Calculated properties

compound & symmetry & case & theory & remark & magnetic moment [μB per atom] & observed \\
\hline
tetragonal intermetallic Hf4MnFe3 & P4/mmm, No. 123 & (110) face, 4.4 Å thick layer & r2SCAN meta-GGA & - & 0.7 & - \\
monoclinic intermetallic FeNi4 & C2/m, No. 12 & (100) face, 10.7 Å thick layer & DFT (PBEsol) & - & 1.0 & - \\
monoclinic LiCrBr4 (lithium chromium bromide) & P2/m, No. 10 & 2D slab, 2 monolayers & r2SCAN meta-GGA & - & 0.5 & - \\
VNi3 & - & (10-10) film, about 8 Å thick, with Co for the outermost Ni & DFT (PBEsol) & doubtful & 0.1 & - \\
cubic manganese aluminum & Pm-3m, No. 221 & (110) face, 18.5 Å thick layer & DFT (PBEsol) & - & 1.0 & - \\
tetragonal intermetallic Fe5Pt4Pd & P4/mmm, No. 123 & (101) face, 10.6 Å thick layer & HSE03 & - & 1.9 & - \\
tetragonal intermetallic IrRhCoAl3 & P4mm, No. 99 & (110) face, 4.2 Å thick layer & r2SCAN meta-GGA & - & 0.2 & - \\
tetragonal HfFe4Ge6 (hafnium iron germanide) & I-42m, No. 121 & (001) face, 4.3 Å thick layer & PBEsol+SOC & - & 0.9 & - \\
orthorhombic Fe2CoNiGe8 (iron cobalt nickel germanide) & Immm, No. 71 & - & DFT-LDA & - & 0.1 & - \\
rhombohedral intermetallic PdNiCu2 & R-3m, No. 166 & (11-20) face, 6.5 Å thick layer & HSEsol & - & 0.2 & - \\
trigonal KLiMnCl6 (potassium lithium manganese chloride) & P312, No. 149 & - & HSE06 hybrid DFT & - & 0.3 & - \\
intermetallic Pt3Ni & - & (100)-oriented film, roughly 8 angstroms thick & DFT (PBEsol) & - & 0.3 & - \\
CeAg2In & Fm-3m & - & DFT (PBEsol) & - & 0.1 & - \\
ZrMoO4 & Cmmm & (100) surface, 6.7 Å film & PBEsol+SOC & - & 0.3 & - \\
intermetallic RhNiCuGa & - & (110)-oriented film, thickness ~8 Å, Mn replacing the outermost Cu atoms & r2SCAN meta-GGA & - & 0.6 & - \\
tetragonal intermetallic Fe4Pd3Ni & I4/mmm, No. 139 & - & DFT (PBEsol) & - & 1.6 & - \\
trigonal CsMnInCl6 (cesium manganese indium chloride) & P312, No. 149 & (11-20) face, 13.1 Å thick layer & r2SCAN meta-GGA & - & 0.6 & - \\
rhombohedral intermetallic Pd2NiAu & R-3m, No. 166 & (10-10) face, 4.8 Å thick layer & r2SCAN meta-GGA & - & 0.4 & - \\
ZrRuFeSn & F-43m & (110) surface, 11.1 Å film & BEEF-vdW & - & 0.2 & - \\
rhombohedral LiTl2TiCl6 (lithium thallium titanium chloride) & R-3, No. 148 & (10-10) face, 4.0 Å thick layer & DFT-LDA & - & 0.1 & - \\
intermetallic Co2PtNi3Al6 & - & (100)-oriented film, ~12 Å thick ({102} of the parent tetragonal lattice) & DFT (PBEsol) & - & 0.0 & - \\
Nb2CoNi3 & P63/mmc & - & HSE06 hybrid DFT & - & 0.9 & - \\
tetragonal intermetallic FeCoNi & P4/mmm, No. 123 & - & DFT (PBEsol) & - & 1.6 & Fe0.3333Co0.3333Ni0.3333 (alloy, Fm-3m): saturation moment per atom = 1.7 μB (5 K, SQUID magnetometry) \\
NiFe2Se4 & C2/m & - & N12 & - & 0.2 & - \\